nickel disilicide (Fm-3m), uniaxially strained by -0.8% along [001] by DFT (LDA) -> average volume per atom 12.8 A^3/atom [experiment: unstrained NiSi2 (Fm-3m): volume 13.17 Å³/atom (diffraction)]
RuPtNiSi6 (P3m1) by PW91 -> average volume per atom 15.1 A^3/atom